First-principles data

Crystal & Symmetry & Case & Theory & Remark & Formation energy from the elements [eV atom⁻¹] & lab value \\
\hline
VTiO$_4$ & I$\bar{4}$m2 & - & GGA-PBE & - & -2.65 & - \\
Li$_2$GeMn$_3$O$_8$ & Cmc2$_1$ & - & PBE+U & - & -2.09 & - \\
IrMgPb$_2$O$_6$ & Fm$\bar{3}$m & - & LAK & doubtful: it includes the strain energy of another functional's geometry & -1.52 & - \\
Sc2TiGeO7 & Cmc21 & - & GGA-PBE & - & -2.73 & - \\
phenacite-type Ge$_3$N$_4$ & - & initial structure: P63 & SevenNet-0 (machine-learned potential) & - & -0.12 & Ge3N4 (phase not stated): formation enthalpy = -65.3 kJ/mol, or -0.0967 eV/atom (298 K) \\
SnPbSSe & R3m & - & GGA-PBEsol & - & -0.29 & - \\
HfZrN2 & C2 & - & SCAN & doubtful: it includes the strain energy of another functional's geometry & -1.99 & - \\
ReWS$_4$ & P$\bar{6}$m2 & - & rev-vdW-DF2 & - & -0.67 & - \\
BiSbSe$_3$ & R3m & - & DFT-LDA & - & -0.28 & - \\
TaNaO$_3$ & R3c & - & MACE-MPA-0+D3(BJ) (machine-learned potential) & - & -2.86 & TaNaO3 (orthorhombic perovskite, Pnma): formation enthalpy = -2.856 eV/atom (powder, 298 K, oxide melt solution calorimetry with thermochemical cycle) \\
Co$_4$HfAs$_2$ & Pmn2$_1$ & - & GGA-PBE & - & -0.39 & - \\
V$_2$Nb$_2$GeSi & P4mm & - & r²SCAN & - & -0.60 & - \\
W2SeTe3 & P3m1 & - & PBE+D3(BJ) & - & -0.17 & - \\
Ni$_6$PtCo & P4/mmm & - & SevenNet-l3i5 (machine-learned potential) & - & -0.02 & - \\
TiCrCN & Cm & - & GGA-PBEsol & - & -0.86 & - \\
Cr$_3$ZrSr$_4$O$_{12}$ & Cmmm & - & PBE+U & - & -2.84 & - \\
AgNi$_3$N & Pm$\bar{3}$m & - & DFT-LDA & doubtful: it includes the strain energy of another functional's geometry & -0.16 & - \\
Li2AlBZrO6 & R3m & - & GGA-PBEsol & - & -2.53 & - \\
Ti$_2$ZrHfO$_8$ & C222 & - & GGA-PBEsol & - & -3.29 & - \\
In$_7$BAs$_8$ & Pmm2 & - & PET-OMAD-S (machine-learned potential) & - & -0.07 & - \\
PtIrS$_2$Te$_2$ & Cm & - & PBE+D3(BJ) & - & -0.35 & - \\
GePb$_2$C$_2$Sn & P3m1 & - & PET-MAD-S 1.6 (machine-learned potential) & - & 1.03 & - \\
beta-LaSc3B4O12 & R32 & - & GGA-PBE & doubtful: it includes the strain energy of another functional's geometry & -3.10 & - \\
SnTiTe$_4$ & P3m1 & - & r²SCAN & doubtful: it includes the strain energy of another functional's geometry & -0.44 & - \\